DFT results

rock-salt PuAs by r2SCAN meta-GGA → density of states within about 0.4 eV of the Fermi level 1.671 states/eV per atom, spin polarisation near the Fermi level 98.81 %, largest spin moment on one atom 4.798 μB [lab value: ordered moment = 0.75 μB (for Pu, at a low temperature, by neutron diffraction, on a single crystal)]
Hf2NiAg3 in P4mm by PET-OMat-S (machine-learned potential) → volume 17.6 Å³ per atom
Ga2S3 in Cmc21 by r²SCAN+D3(BJ) → hole mass (harmonic mean over directions) 0.810 m_e
NiVGe(010) surface in P21/m, d_slab = 10.1 Å by r²SCAN+rVV10 → work function 4.72 eV
Ni5Pt6Mo, (001) thin film, film thickness ca. 11 Å, Miller indices {110} referred to the underlying tetragonal lattice by optPBE-vdW → density of states within about 0.2 eV of the Fermi level 1.215 states/eV per atom, spin polarisation near the Fermi level -29.56 %, largest spin moment on one atom 0.470 μB
Ti2RuNiSb2 in I-42d, (110) surface, 6.3 Å film by r2SCAN meta-GGA → mean distance to the nearest neighbour 2.475 Å, distance between the film's outermost nuclei 4.781 Å, shortest distance between two atoms 2.370 Å
Ag8Rh in I4/mmm by N12 (remark: doubtful: it includes the strain energy of another functional's geometry) → formation energy 0.08 eV per atom
Sc4FeRh3 in I4/mmm by DFT (PBEsol) → density of states within about 0.4 eV of the Fermi level 0.524 states/eV per atom
TiV2Cr in P4/mmm, (110) surface, 6.2 Å film by r2SCAN meta-GGA → surface energy 2.45 J/m²
SnSi6C in P1, neutral carbon vacancy defect (Vac_C), relative to the pure elements, supercell of 32 atoms by r2SCAN meta-GGA → formation energy -0.55 eV
IrMn2N(11-20) surface in P-6m2, d_slab = 11.9 Å by r2SCAN meta-GGA (remark: doubtful: the cells may be in different spin or electronic states, so their differences needn't come from the stated change) → work function 4.13 eV
L12 Rh3Sc(111) surface, d_slab = 6.7 Å by HSE06 hybrid DFT (remark: doubtful: it includes the strain energy of another functional's geometry) → surface energy 2.00 J/m²
NaSbSe2 in C2/m by DFT (PBEsol) → onset of strong absorption (10 per μm) 1.755 eV, reflectance at 589 nm 47.90 %, refractive index at 589 nm 5.135, extinction coefficient at 589 nm 1.337, refractive index at 193 nm 0.856, extinction coefficient at 193 nm 1.319
ordered Sn0.375Si0.125Ge0.5 in Pmm2, antimony at the tin position (Sb_Sn) (next to 2 Ge and 2 Sn), substituted fraction x = 1/12 by DFT (PBEsol) → lattice constant a 4.220 Å, lattice constant b 4.247 Å, lattice constant c 11.98 Å, mean distance from the doped site to its 4 nearest neighbours 2.746 Å, change in volume per atom 0.569 %
ZnAg2F5 in Cmcm by DFT (PBEsol) → volume 15.4 Å³ per atom
Pt2RuSc3, (10-10) thin film, approx. thickness: 12 Å, orientation: {211} (parent cubic basis), substitution: Ir for outermost Pt by vdW-DF-C09 (remark: doubtful) → density of states within about 0.2 eV of the Fermi level 0.603 states/eV per atom
KCs2I3 in P-3m1 by r²SCAN+SOC → hole mass (harmonic mean over directions) 1.183 m_e
ordered Mg0.5Cd0.5S, (010) thin film, ~13 Å thick, outermost Mg replaced by Sn by HISS → electron affinity 2.85 eV
UCs2I5Br in I4mm by r2SCAN meta-GGA (remark: doubtful: the gap is so narrow that the bands may be inverted) → mean electron effective mass 2.68 electron masses
RhLaGe in I41md by r2SCAN meta-GGA → lattice constant a 4.381 Å, lattice constant c 14.15 Å, density 7.689 g/cm³, mean distance to the nearest neighbour 2.664 Å, shortest distance between two atoms 2.444 Å
CrP4, (001) thin film, ~11 Å thick, outermost P replaced by Sb by DFT-LDA → work function 4.69 eV
GaZn8Mg3 in Cm, neutral boron interstitial (B_i), relative to the pure elements, supercell of 36 atoms by DFT (PBEsol) → formation energy 1.61 eV
Ti3MoCu2 in P4/mmm by vdW-DF3-opt1 → density of states within about 0.2 eV of the Fermi level 1.207 states/eV per atom
V6AlGe in Pm-3 by HSE06 hybrid DFT → density of states within about 0.4 eV of the Fermi level 0.741 states/eV per atom, spin polarisation near the Fermi level -41.78 %, largest spin moment on one atom 0.373 μB
CuRh3Ti2, (10-10) thin film, approx. thickness: 7 Å, orientation: {211} (parent cubic basis), substitution: Ag for outermost Cu by HSE06 hybrid DFT → theoretical band gap 0.00 eV
CuCo2Si2 in P4/mbm, iron at the cobalt position (Fe_Co), substituted fraction x = 1/12 by r2SCAN meta-GGA → substitution energy 0.58 eV
LaAsP in P21/c, germanium at the arsenic position (Ge_As), dopant: Ge, 12.5% by HSE06 hybrid DFT → theoretical gap between filled and empty levels 0.000 eV
LuPb2 in I4/mmm, (101) surface, 7.3 Å film by HSE06 hybrid DFT → work function 3.47 eV
Zn2SrF6 in P-31m by DFT (PBEsol) → lattice constant a 5.323 Å, lattice constant c 5.193 Å, density 4.330 g/cm³, mean distance to the nearest neighbour 2.081 Å, mean distance from Zn to its 6 nearest neighbours 2.037 Å
Hf2TaS5Te in Cm, sheet, 1 layer by r²SCAN+D3(BJ)+SOC (remark: doubtful) → work function 4.84 eV
BiAgF4 in I41md by BLYP (remark: doubtful) → hole mass (harmonic mean over directions) 3.531 m_e
Ga3In3STe5, neutral gallium vacancy defect (Vac_Ga) (next to 1 In and 3 Te) in a sheet, 60-atom supercell by DFT-LDA (remark: doubtful) → ionization potential 5.23 eV